Calculated properties

BaPdSi [Pnma]
functional: a learned potential, on a structure that the potential relaxed and DFT didn't
volume by a learned potential, on a structure that it relaxed and DFT didn't: 26.00 Å³ per atom
formation energy by a learned potential, on a structure that it relaxed and DFT didn't: -0.666 eV per atom
energy above rivals by a learned potential, on a structure that it relaxed and DFT didn't: 91 meV per atom

Be5Pd2Y [R-3m]
functional: a learned potential, on a structure that the potential relaxed and DFT didn't
volume by a learned potential, on a structure that it relaxed and DFT didn't: 11.91 Å³ per atom
formation energy by a learned potential, on a structure that it relaxed and DFT didn't: -0.389 eV per atom
energy above rivals by a learned potential, on a structure that it relaxed and DFT didn't: 92 meV per atom

WY2O6 [Pca2_1]
functional: a learned potential, on a structure that the potential relaxed and DFT didn't
volume by a learned potential, on a structure that it relaxed and DFT didn't: 13.00 Å³ per atom
formation energy by a learned potential, on a structure that it relaxed and DFT didn't: -3.292 eV per atom
energy above rivals by a learned potential, on a structure that it relaxed and DFT didn't: 62 meV per atom
measured: WY2O6 (P2/c): formation enthalpy = -2929 kJ/mol; WY2O6 (P212121): volume = 13.01 Å³/atom (diffraction)

MoMgBa2N4 [Fddd]
functional: a learned potential, on a structure that the potential relaxed and DFT didn't
volume by a learned potential, on a structure that it relaxed and DFT didn't: 18.31 Å³ per atom
formation energy by a learned potential, on a structure that it relaxed and DFT didn't: -0.617 eV per atom
energy above rivals by a learned potential, on a structure that it relaxed and DFT didn't: 298 meV per atom

SnYSbO6 [P312]
functional: a learned potential, on a structure that the potential relaxed and DFT didn't
volume by a learned potential, on a structure that it relaxed and DFT didn't: 12.84 Å³ per atom
formation energy by a learned potential, on a structure that it relaxed and DFT didn't: -2.474 eV per atom
energy above rivals by a learned potential, on a structure that it relaxed and DFT didn't: 23 meV per atom

PtOs2 [R-3m]
functional: a learned potential, on a structure that the potential relaxed and DFT didn't
volume by a learned potential, on a structure that it relaxed and DFT didn't: 14.25 Å³ per atom
formation energy by a learned potential, on a structure that it relaxed and DFT didn't: 0.032 eV per atom
energy above rivals by a learned potential, on a structure that it relaxed and DFT didn't: 32 meV per atom

SrS3O10 [P1]
functional: a learned potential, on a structure that the potential relaxed and DFT didn't
volume by a learned potential, on a structure that it relaxed and DFT didn't: 15.02 Å³ per atom
formation energy by a learned potential, on a structure that it relaxed and DFT didn't: -1.811 eV per atom
energy above rivals by a learned potential, on a structure that it relaxed and DFT didn't: 27 meV per atom

Ga4BaB5 [P4/mmm]
functional: a learned potential, on a structure that the potential relaxed and DFT didn't
volume by a learned potential, on a structure that it relaxed and DFT didn't: 14.26 Å³ per atom
formation energy by a learned potential, on a structure that it relaxed and DFT didn't: -0.294 eV per atom
energy above rivals by a learned potential, on a structure that it relaxed and DFT didn't: 32 meV per atom

SnAlLa [Cmcm]
functional: a learned potential, on a structure that the potential relaxed and DFT didn't
volume by a learned potential, on a structure that it relaxed and DFT didn't: 25.83 Å³ per atom
formation energy by a learned potential, on a structure that it relaxed and DFT didn't: -0.639 eV per atom
energy above rivals by a learned potential, on a structure that it relaxed and DFT didn't: 62 meV per atom

Al2FeTc [P4/nmm]
functional: a learned potential, on a structure that the potential relaxed and DFT didn't
volume by a learned potential, on a structure that it relaxed and DFT didn't: 12.91 Å³ per atom
formation energy by a learned potential, on a structure that it relaxed and DFT didn't: -0.316 eV per atom
energy above rivals by a learned potential, on a structure that it relaxed and DFT didn't: 44 meV per atom

NH6Ga [P2_13]
functional: a learned potential, on a structure that the potential relaxed and DFT didn't
volume by a learned potential, on a structure that it relaxed and DFT didn't: 10.48 Å³ per atom
formation energy by a learned potential, on a structure that it relaxed and DFT didn't: -0.125 eV per atom
energy above rivals by a learned potential, on a structure that it relaxed and DFT didn't: 56 meV per atom

LiMgIn [Pmma]
functional: a learned potential, on a structure that the potential relaxed and DFT didn't
volume by a learned potential, on a structure that it relaxed and DFT didn't: 20.86 Å³ per atom
formation energy by a learned potential, on a structure that it relaxed and DFT didn't: -0.170 eV per atom
energy above rivals by a learned potential, on a structure that it relaxed and DFT didn't: 71 meV per atom

KBSe2 [C2/c]
functional: a learned potential, on a structure that the potential relaxed and DFT didn't
volume by a learned potential, on a structure that it relaxed and DFT didn't: 24.48 Å³ per atom
formation energy by a learned potential, on a structure that it relaxed and DFT didn't: -0.739 eV per atom
energy above rivals by a learned potential, on a structure that it relaxed and DFT didn't: 29 meV per atom

Na3BO3 [Fdd2]
functional: a learned potential, on a structure that the potential relaxed and DFT didn't
volume by a learned potential, on a structure that it relaxed and DFT didn't: 13.30 Å³ per atom
formation energy by a learned potential, on a structure that it relaxed and DFT didn't: -2.135 eV per atom
energy above rivals by a learned potential, on a structure that it relaxed and DFT didn't: 95 meV per atom
measured: Na3BO3 (P21/c): volume = 12.18 Å³/atom (diffraction)

TlPbTe2Cl2 [P4mm]
functional: a learned potential, on a structure that the potential relaxed and DFT didn't
volume by a learned potential, on a structure that it relaxed and DFT didn't: 29.09 Å³ per atom
formation energy by a learned potential, on a structure that it relaxed and DFT didn't: -0.688 eV per atom
energy above rivals by a learned potential, on a structure that it relaxed and DFT didn't: 44 meV per atom

B2O3 [C2]
functional: a learned potential, on a structure that the potential relaxed and DFT didn't
volume by a learned potential, on a structure that it relaxed and DFT didn't: 12.02 Å³ per atom
formation energy by a learned potential, on a structure that it relaxed and DFT didn't: -2.643 eV per atom
energy above rivals by a learned potential, on a structure that it relaxed and DFT didn't: 43 meV per atom
measured: B2O3 (P3121): volume = 9.05 Å³/atom (diffraction); B2O3 (hexagonal, P3121): formation enthalpy = -1273.5 kJ/mol, or -2.6398 eV/atom (298 K)